Task: estimate the r²SCAN+U result for KNa$_{2}$FeO$_{3}$ (Pnma).
Answer: volume per atom 14.7 Å3/atom
In the lab, it shows a volume of 14.69 Å³/atom (diffraction).

Q: What does r2SCAN give for LaPtAuAl5 (Imm2)?
A: The volume per atom is 18.9 Å3/atom.